Computed values

We ran DFT (r2SCAN) on LaPd₃Al₅ (Cmcm) and found that its formation energy per atom is -0.8 eV per atom.
We ran DFT (r2SCAN) on LiPd₆Si₄ (P-6m2) and found that its λ at the reflectance dip is 520 nm and its R at the reflectance dip is 46 %.
We ran r2SCAN+rVV10 on CsYCd₂Br₈ (C2/m) and found that its average volume per atom is 35 A^3/atom.
We ran DFT (r2SCAN) on Ru2SbAs3 (Pm) and found that its average volume per atom is 18 A^3/atom.
When C₁₀H₁₂N₄O₅ (P-1) is calculated with r2SCAN+rVV10, the electron effective mass m_e* at 28° to [101] is 4.3 mₑ, the conduction-band effective mass 22° off the ac-plane normal is 6.6 mₑ and the electron effective mass m_e* at 21° to [10−1] is 21 mₑ.
We ran DFT (r2SCAN) on HfVB2 (Amm2) and found that its modulus of rigidity (G) is 183 GPa, its Young's modulus E is 428 GPa, its Poisson's ratio ν is 0.17, its ρ is 9.48 g/cc, its hydrostatic bulk modulus is 218 GPa and its A_U is 0.20.
When HfMoAl (Imma) is calculated with DFT (r2SCAN), the minimum Mo–Mo interatomic distance is 2.63 Å, the minimum Al–Al interatomic distance is 2.65 Å and the closest Hf–Al contact distance is 3.08 Å.
We ran DFT (r2SCAN) on Sc₆Rh₂Ga (Immm) and found that its electron occupation of the 3d subshell per scandium atom is 1.8, its occupied Sc 3d band center relative to the Fermi level is -1.61 eV, its electron occupation of the 4d subshell per rhodium atom is 8.4, its occupied Rh 4d band center relative to the Fermi level is -3.01 eV, its electron occupation of the 4s subshell per gallium atom is 1.3 and its occupied Ga 4s band center relative to the Fermi level is -6.41 eV.
We ran r2SCAN+U on SrCa₇Mn₅Ti₃O₂₃ (P1) and found that its modulus of rigidity (G) is 85.5 GPa, its Young's modulus E is 219 GPa, its Poisson's ratio ν is 0.28, its ρ is 4.38 g/cc, its hydrostatic bulk modulus is 167 GPa and its A_U is 0.16.
We ran DFT (r2SCAN) on Sc₂Cu₇ (R-3m) and found that its unscreened plasma energy of the conduction electrons is 4.20 eV, its lowest unscreened intraband plasma energy over electric-field directions is 3.69 eV, its ħω of the lowest plasmon is 12.01 eV, its plasmonic FOM (−Re ε/Im ε) at 633 nm is 0.56, its α_s (opaque sample) is 33 % and its daylight transmittance of a 10 nm film is 37 %.
We ran hybrid DFT (HSE06) on C₈H₁₆CuIN₄S₂ (C2/c) and found that its calculated band gap is 4.4 eV.
When IrI₃ (iridium(III) iodide) (C2/m) is calculated with r2SCAN+rVV10, the calculated SOC-corrected minimum direct gap is 1.37 eV.
When Ba₂MnBr₆ (P2₁/c) is calculated with hybrid DFT (HSE06), the maximum magnitude of the atomic-sphere moment μ(Mn) is 4.53 μB.
We ran DFT (r2SCAN) on CaPdPtGa₂ (P4/nmm) and found that its electron occupation of the 4d subshell per palladium atom is 9.3, its occupied Pd 4d band center relative to the Fermi level is -3.56 eV, its electron occupation of the 5d subshell per platinum atom is 9.1, its occupied Pt 5d band center relative to the Fermi level is -3.76 eV, its electron occupation of the 4s subshell per gallium atom is 1.3 and its occupied Ga 4s band center relative to the Fermi level is -6.76 eV.
We ran DFT (r2SCAN) on Ru₂P (diruthenium phosphide) (P-62m) and found that its average volume per atom is 13 A^3/atom. Experimentally, Ru2P (Pnma) has a volume of 13.09 Å³/atom (diffraction).
When CrFeAs₄ (P2/m) is calculated with DFT (r2SCAN), the electronic density of states at the Fermi level N(E_F) is 0.36 per eV per atom.
When WPd₃Pt₁₂ (P4/mmm) is calculated with DFT (r2SCAN), the magnitude of the spin contribution to the palladium magnetic moment in the presence of SOC is 0.00 μB and the spin contribution to the total magnetic moment with SOC is 0.00 μB per formula unit.
When CoScO₃ perovskite is calculated with r2SCAN+U, the modulus of rigidity (G) is 120 GPa, the Young's modulus E is 308 GPa, the Poisson's ratio ν is 0.28, the ρ is 5.45 g/cc, the hydrostatic bulk modulus is 234 GPa and the A_U is 0.31.
When Y4AsP2S (P2/m) is calculated with DFT (r2SCAN), the closest Y–P contact distance is 2.81 Å, the closest Y–As contact distance is 2.87 Å and the closest Y–S contact distance is 2.87 Å.
We ran DFT (r2SCAN) on Na4U3HfN8 (R-3m) and found that its electron DOS effective mass is 16 mₑ, its effective density of states for electrons at T = 300 K is 1.6e+21 cm⁻³, its energy distance to the next-lowest conduction band with the same spin orientation is 0.00 eV, its effective hole mass is 49 mₑ, its hole DOS mass m_dh is 26 mₑ and its N_v at 300 K is 3.3e+21 cm⁻³.
We ran r2SCAN+rVV10 on C₁₄H₈ClCrHgNO₃ (P2₁) and found that its electron occupation of the 3p subshell per chlorine atom is 5.6 and its occupied Cl 3p band center relative to the valence band maximum is -2.40 eV.
When Na₃HoBr₆ (R3) is calculated with r2SCAN+rVV10, the effective hole mass parallel to the ab plane is 6.2 mₑ and the hole eff. mass (c direction) is 2.6 mₑ.
We ran r2SCAN+rVV10 on InSn₂Se₄ (I-42d) and found that its reflectivity for light of wavelength 450 nm is 32 %, its reflectivity for light of wavelength 550 nm is 39 %, its reflectivity for light of wavelength 633 nm is 39 % and its reflectivity for light of wavelength 650 nm is 38 %.
When V₂RhPt₉ (P4/mmm) is calculated with DFT (r2SCAN), the product of resistivity and electron mean free path along the least favourable axis is 16.0 ×10⁻¹⁶ Ω m² and the spin polarization P of the electric current is 18 %.